First-principles data

r²SCAN run on Ba₃N₂O₁₂Si₆ [#148] finished: volume = 13.7 Å³ per atom
r²SCAN+rVV10 run on N₂PoZr₂ [#11] finished: volume = 18.9 Å³ per atom
r²SCAN run on CuNa₂P [#63] finished: volume = 19.4 Å³ per atom; vs expt.: volume = 20.05 Å³/atom (diffraction)
r²SCAN run on H₃LiO₅S [#33] finished: volume = 9.9 Å³ per atom
r²SCAN run on CuIn₄Ni₂₃Ta₂Te₄ [#38] finished: volume = 13.8 Å³ per atom
r²SCAN+rVV10 run on C₃SbSnTa₂Zr₂ [#160] finished: volume = 16.3 Å³ per atom
r²SCAN run on Fe3Pt [P4/mbm] finished: volume = 13.1 Å³ per atom; vs expt.: Fe3Pt (Pm-3m): volume = 12.97 Å³/atom (diffraction)
r²SCAN run on Ba₂C₇O [#12] finished: volume = 16.0 Å³ per atom